{"formula": "Al2PAs", "sg": "P-4m2", "case": "Ge substituting for P, 1 in 8", "xc": "DFT-PBEsol", "a-axis length [Å]": 3.961, "c-axis lattice parameter [Å]": 5.590, "mean distance between the dopant and its 4 nearest neighbours [Å]": 2.454, "relative change in volume per atom [%]": 1.016}
{"formula": "tetragonal Zn2TiO4", "xc": "DFT-PBE", "a-axis length [Å]": 6.080, "c-axis lattice parameter [Å]": 8.491, "measured": "a = 5.993, c = 8.427 Å (powder)"}
{"formula": "Sn3S4Se2", "sg": "Cm", "xc": "PBE+D3(BJ)", "a-axis length [Å]": 19.34, "b-axis lattice constant [Å]": 3.727, "c-axis lattice parameter [Å]": 5.887, "calculated density [g/cm^3]": 5.027, "average nearest-neighbor distance [Å]": 2.614, "lattice angle β of the conventional cell [degrees]": 90.02}
{"formula": "Nb6AlGa", "sg": "Pm-3", "xc": "DFT-r2SCAN", "a-axis length [Å]": 5.172}
{"formula": "TiNbAl6", "sg": "P4/mmm", "case": "Sn-for-Al substitution (next to 8 Al and 4 Nb), 1 in 24", "xc": "DFT-r2SCAN", "a-axis length [Å]": 3.843, "c-axis lattice parameter [Å]": 8.616, "mean distance between the dopant and its 12 nearest neighbours [Å]": 2.887, "relative change in volume per atom [%]": 1.488}
{"formula": "α-Si3N4", "sg": "P31c", "case": "Ga substituting for Si (site 2 of 2), 1 in 12", "xc": "DFT (LDA)", "a-axis length [Å]": 7.834, "c-axis lattice parameter [Å]": 5.606, "mean distance between the dopant and its 4 nearest neighbours [Å]": 1.864, "relative change in volume per atom [%]": 2.182}
{"formula": "CdMg2ZnTe4", "sg": "Cm", "xc": "DFT-r2SCAN", "a-axis length [Å]": 16.78, "b-axis lattice constant [Å]": 4.516, "c-axis lattice parameter [Å]": 7.828, "lattice angle β of the conventional cell [degrees]": 117.8}
{"formula": "pilsenite (Bi4Te3)", "sg": "R-3m", "case": "P-for-Te substitution (6-fold site), 16.7% P", "xc": "PBE+D3(BJ)", "a-axis length [Å]": 4.325, "mean distance between the dopant and its 6 nearest neighbours [Å]": 2.942, "relative change in volume per atom [%]": -5.151}
{"formula": "orthorhombic OsB2", "sg": "Pmmn", "case": "Fe-for-Os substitution, 1 in 8", "xc": "DFT-PBEsol", "a-axis length [Å]": 2.853, "b-axis lattice constant [Å]": 4.646, "c-axis lattice parameter [Å]": 4.034, "mean distance between the dopant and its 8 nearest neighbours [Å]": 2.131, "relative change in volume per atom [%]": -2.018}
{"formula": "Li3Mg2", "case": "(110) slab, about 9 Å thick", "xc": "DFT-PBE", "a-axis length [Å]": 3.029, "b-axis lattice constant [Å]": 7.573, "average nearest-neighbor distance [Å]": 2.917, "z_max − z_min of the atomic positions [Å]": 7.955}
{"formula": "Ti2NbAlC2", "sg": "P3m1", "xc": "DFT-PBE", "a-axis length [Å]": 3.108, "c-axis lattice parameter [Å]": 18.71}
{"formula": "In4Te2SeS", "sg": "P3m1", "case": "Sb-for-Se substitution, 1 in 4", "xc": "PBE+D3(BJ)", "a-axis length [Å]": 4.183, "c-axis lattice parameter [Å]": 16.79, "mean distance between the dopant and its 3 nearest neighbours [Å]": 2.790, "relative change in volume per atom [%]": 0.646}
{"formula": "InGaN2", "sg": "I-42d", "xc": "DFT-r2SCAN", "a-axis length [Å]": 4.782, "c-axis lattice parameter [Å]": 9.387}
{"formula": "rock salt CaS", "sg": "Fm-3m", "case": "P-for-S substitution, 6.25% P", "xc": "DFT-PBEsol", "a-axis length [Å]": 5.642, "mean distance between the dopant and its 6 nearest neighbours [Å]": 2.848, "relative change in volume per atom [%]": 0.554}
{"formula": "SnZnSe2", "sg": "R3m", "xc": "PBE+D3(BJ)", "a-axis length [Å]": 3.973, "c-axis lattice parameter [Å]": 23.43, "calculated density [g/cm^3]": 5.322, "average nearest-neighbor distance [Å]": 2.559, "mean layer spacing [Å]": 7.809}
{"formula": "Ruddlesden–Popper Li2SrNb2O7", "sg": "Cmcm", "xc": "DFT-PBEsol", "a-axis length [Å]": 17.96, "b-axis lattice constant [Å]": 5.584, "c-axis lattice parameter [Å]": 5.571, "calculated density [g/cm^3]": 4.747, "average nearest-neighbor distance [Å]": 2.001, "average nearest-neighbor distance around Sr (CN = 12) [Å]": 2.757, "measured": "a = 18.007, b = 5.598, c = 5.592 Å (diffraction, on the paper's own axes)"}